Compound & Symmetry & Case & observed & Theory & Remark & Result \\
\hline
Rh2AuAg & P2/m & - & - & MACE-MPA-0 (machine-learned potential) & - & ΔE_f 0.2 eV per atom \\
MnFe2Pd4Ni5 & P4mm & - & - & PET-OMat-S (machine-learned potential) & - & ΔE_f -0.1 eV per atom \\
BaTeSe & Fmmm & - & - & GLLB-SC & - & average electron effective mass 0.41 m0 \\
PtZrSn2S4Se4 & - & 2D form, in-plane uniaxial ε = +3%, ⊥ shortest lattice translation & - & r²SCAN & - & valence band maximum below the vacuum level 6.2 eV \\
Rb2Pd3Se4 & Fddd & -1% uniaxial strain along [010] & - & PBEsol & - & V/N 26 Å³ per atom \\
ordered Ge0.5Si0.5O2 & P2, monoclinic & - & - & mBJ & - & average electron effective mass 0.64 m0 \\
SnGe3S2Se2 & Pm, monoclinic & +1.6% biaxial strain parallel to (001) & - & rev-vdW-DF2 & - & d_max from Sn to its first coordination shell 2.769 Å; strain along the (001) plane normal -0.869 % \\
CuRhCs4C4 & P-3m1, trigonal & +1.5% biaxial strain parallel to (11-20) & - & vdW-DF & doubtful & average electron effective mass 0.55 m0 \\
CrTiB & P-62m, hexagonal & - & - & PBE & - & ΔE_f -0.4 eV per atom \\
MnSiN2 & Pna2_1, orthorhombic & +0.5% biaxial strain parallel to (010) & - & PBEsol & - & calculated E_g (direct) 1.484 eV \\
Al2Ga2InAs5 & R3m, rhombohedral & - & - & PET-MAD-S 1.6 (machine-learned potential) & - & V/N 24 Å³ per atom \\
CuFeMn6 & Pm-3, cubic & - & - & r²SCAN & doubtful & compression modulus 292 GPa \\
MoW2O9 & Cmmm, orthorhombic & under uniaxial strain of +1.6% in the [001] direction & - & PBE & - & energy difference ΔE with respect to the unstrained lattice 5.909 meV atom⁻¹; axial stress under uniaxial loading (tensile positive) 7.845 GPa \\
hexagonal TiB2 & - & pressurized to 8 GPa & - & PBEsol & - & electronic density of states near the Fermi level (within about 0.2 eV) 0.121 states/eV per atom \\
TeBr2 & P42/mnm & - & - & HSE06@PBE & - & calculated electronic band gap 1.5 eV \\
ZnTe & F-43m & - & volume 28.22 Å³/atom (diffraction) & LDA & - & V/N 27 Å³ per atom \\
ordered Ta0.5Nb0.5C & P-6, hexagonal & - & - & PBE & - & V/N 12 Å³ per atom \\
Ga4CuRu & Pmmm, orthorhombic & - & - & MACE-MPA-0 (machine-learned potential) & - & ΔE_f -0.2 eV per atom \\
ordered Ta0.5Nb0.5N & P-3m1, trigonal & P-3m1-type order, 12% pairs of dissimilar atoms & - & PBE & - & electronic density of states near the Fermi level (within about 0.4 eV) 0.184 states/eV per atom \\
Ge7C & Cm & - & - & PET-OMat-S (machine-learned potential) & - & lowest optical-branch frequency at the BZ center (negative for an imaginary mode) 61.65 cm^-1 \\
NbTa3TiC5 & R3m, rhombohedral & +2.25% biaxial strain parallel to (10-10) & - & PBEsol & - & electronic density of states near the Fermi level (within about 0.2 eV) 0.321 states/eV per atom \\
BaAg2TiSe4 & I222 & -2% biaxial strain in the (010) plane & - & PBEsol & - & energy difference ΔE with respect to the unstrained lattice 3.410 meV atom⁻¹; mean in-plane stress σ_∥ (positive = tensile) -1.024 GPa \\
SnZnO3 & C2/m, monoclinic & [100]–[010] shear strain: +1.5% & - & LDA & doubtful & harmonic average of the effective mass of holes over crystal directions 2.790 m0 \\
GeSiCSn & P3m1, trigonal & - & - & rev-vdW-DF2 & - & lattice constant a 3.361 Å; c-axis length 15.25 Å; volumetric mass density 5.152 g/cm^3; average nearest-neighbour interatomic distance 2.205 Å \\